{"formula": "rock-salt NaF", "sg": "Fm-3m", "case": "(001) surface, 4.5 Å film", "xc": "HSE06@PBE", "VBM depth below vacuum [eV]": 8.62}
{"formula": "BiInS3", "case": "point defect Ge(In) in a sheet, 1-in-7 replacement", "xc": "LDA", "remark": "doubtful", "VBM depth below vacuum [eV]": 5.75}
{"formula": "SiGe", "sg": "Pnma", "case": "(100) surface, 19.6 Å film, hydrogen-capped", "xc": "HSE06", "VBM depth below vacuum [eV]": 4.66}
{"formula": "wurtzite beryllium oxide(10-10)", "case": "slab thickness = 4.7 Å", "xc": "LDA", "VBM depth below vacuum [eV]": 7.21}
{"formula": "WTe2", "case": "sheet", "xc": "PBEsol", "VBM depth below vacuum [eV]": 4.75}
{"formula": "strontium hydride(110)", "sg": "Fm-3m, No. 225", "case": "slab thickness = 8.3 Å", "xc": "LDA", "VBM depth below vacuum [eV]": 3.59}
{"formula": "tungsten disulfide", "sg": "P63/mmc, No. 194", "case": "two-dimensional crystal, number of layers: 1", "experiment": "WS2 (R3m): ionisation energy = 5.74 eV (film, 1 layer)", "xc": "rev-vdW-DF2", "VBM depth below vacuum [eV]": 5.91}
{"formula": "ordered BiSbSe0.5Te2.5", "case": "two-dimensional crystal", "xc": "r2SCAN+D4", "VBM depth below vacuum [eV]": 5.24}
{"formula": "ordered PbS0.25Se0.5Te0.25(100)", "sg": "C2/m, No. 12", "case": "slab thickness = 21.3 Å", "xc": "PBE0@PBE", "VBM depth below vacuum [eV]": 5.66}
{"formula": "cubic boron arsenide(110)", "sg": "F-43m, No. 216", "case": "slab thickness = 11.8 Å", "xc": "HSE03", "VBM depth below vacuum [eV]": 5.46}
{"formula": "ferroelectric orthorhombic hafnium oxide(010)", "case": "slab thickness = 10.0 Å", "xc": "HSEsol", "VBM depth below vacuum [eV]": 8.23}
{"formula": "lithium niobate(001)", "sg": "C2/c, No. 15", "case": "slab thickness = 14.7 Å", "xc": "r2SCAN+D3(BJ)-ATM", "VBM depth below vacuum [eV]": 6.46}
{"formula": "Ge3N4", "case": "(0001) film, about 8 Å thick", "xc": "PBE", "VBM depth below vacuum [eV]": 5.93}
{"formula": "Cd3SSeTe", "sg": "Imm2", "case": "(100) surface, 8.9 Å film", "xc": "PBEsol", "VBM depth below vacuum [eV]": 5.47}
{"formula": "W4TeS7", "case": "sheet", "xc": "HSE06", "remark": "doubtful: the step to a band edge, which was taken from another method's bands, may not hold here", "VBM depth below vacuum [eV]": 6.03}
{"formula": "GeTiO3", "sg": "R-3, No. 148", "case": "two-dimensional crystal, 2-layer", "xc": "rev-vdW-DF2", "VBM depth below vacuum [eV]": 5.58}